{"formula": "rhombohedral ordered Si0.5Ge0.25Sn0.25", "sg": "R3m, #160", "xc": "GGA-PBEsol", "electronic density of states near the Fermi level (within about 0.4 eV) [states/eV per atom]": 0.091}
{"formula": "orthorhombic PdPtSi2", "sg": "Pmc2_1, #26", "xc": "r²SCAN", "mean atomic volume [A^3/atom]": 15.0}
{"formula": "millerite (NiS)", "case": "(11-20) face, 9.4 Å slab", "xc": "LDA", "surface energy γ [J/m2]": 1.05}
{"formula": "tetragonal SnS2", "sg": "I4_1/amd, #141", "xc": "HSE06@PBE", "calculated largest energy gap near the Fermi level [eV]": 2.031, "calculated E_LUMO − E_HOMO [eV]": 2.031, "measured": "SnS2 (CdI2 type, berndtite, P-3m1): band gap = 2.2 eV"}
{"formula": "monoclinic Al9NbTa2", "sg": "C2/m, #12", "case": "(1 0 0) face, 4.2 Å slab", "xc": "LDA", "average distance from each atom to its closest neighbor [Å]": 2.667, "film thickness t from the outermost nuclear positions [Å]": 2.941, "min. internuclear distance [Å]": 2.614}
{"formula": "Pb5S3SeTe", "sg": "R3m", "case": "(11-20) surface, 4.3 Å film", "xc": "GGA-PBEsol", "average distance from each atom to its closest neighbor [Å]": 2.752, "film thickness t from the outermost nuclear positions [Å]": 2.463, "min. internuclear distance [Å]": 2.688}
{"formula": "orthorhombic TaCrO4", "sg": "Cmmm, #65", "case": "(1 0 0) face, 9.8 Å slab", "xc": "GGA-PBE", "surface energy γ [J/m2]": 1.59}
{"formula": "r-BN", "sg": "R3m", "xc": "r²SCAN", "calculated band gap [eV]": 4.63, "measured": "optical gap = 5.95 eV (3-layer polytype, 8 K, micro-photoluminescence)"}
{"formula": "monoclinic PtSnS2SeTe", "sg": "Pm, #6", "xc": "vdW-DF-cx", "calculated band gap [eV]": 0.00}
{"formula": "trigonal HfTe2", "sg": "P-3m1, #164", "case": "atomically thin sheet, layer number N = 1", "xc": "RPBE", "remark": "doubtful: it includes the strain energy of another functional's geometry", "enthalpy of formation [eV atom⁻¹]": -0.85}
{"formula": "orthorhombic TiSiO4", "sg": "Pmn2_1, #31", "case": "(1 0 0) face, 7.1 Å slab", "xc": "GGA-PBE", "surface energy γ [J/m2]": 1.59}
{"formula": "MnP-type IrSi", "sg": "Pnma", "case": "(001) surface, 9.4 Å film", "xc": "GGA-PBE", "electronic density of states near the Fermi level (within about 0.2 eV) [states/eV per atom]": 0.510}
{"formula": "Ta2O5", "sg": "Cmmm", "case": "(110) surface, 3.7 Å film", "xc": "optB88-vdW", "electron affinity χ [eV]": 4.13, "measured": "Ta2O5 (phase not stated): electron affinity = 3.3 eV"}
{"formula": "cubic CdSe", "sg": "F-43m, #216", "xc": "GGA-PBE", "modulus of rigidity (Hill average) [GPa]": 14.93, "polycrystalline Young's modulus (Hill) [GPa]": 40.35, "elastic constant C11 [GPa]": 56.74, "elastic constant C12 [GPa]": 39.39, "elastic constant C44 [GPa]": 21.47, "Poisson's ratio (Hill)": 0.351, "measured": "CdSe (F-43m): Young's modulus = 53 GPa (film, on GaSb (211)B substrate, nanoindentation); CdSe (P63mc): shear modulus = 15.3 GPa, Poisson's ratio = 0.37"}
{"formula": "rhombohedral CuTa", "sg": "R-3m, #166", "case": "(11-20) face, 7.0 Å slab", "xc": "GGA-PBE", "surface energy γ [J/m2]": 1.92}
{"formula": "B2 CdAg", "case": "(1 1 0) face, 11.7 Å slab", "xc": "r²SCAN", "electronic density of states near the Fermi level (within about 0.2 eV) [states/eV per atom]": 0.357}